DFT results

- Li5Al6H2F2 in R-3m: r2SCAN+rVV10 net magnetic moment μ 0.00 μ_B/atom
- Ca2SbI in R-3m, #166: DD-r2SCANH with spin-orbit coupling DD-r2SCANH minimum direct gap minus fundamental gap 0.56 eV
- LiMg2AlO4 in Cmmm: DFT (r2SCAN) mass density 3.50 g/cm^3, energy relative to competing phases 11 meV atom⁻¹, E_coh 5.45 eV atom⁻¹
- rhombohedral BaTiO3 in R3m: HSE06+D3 average volume per atom 12.4 Å^3/atom [lab value: volume = 12.85 Å³/atom (diffraction)]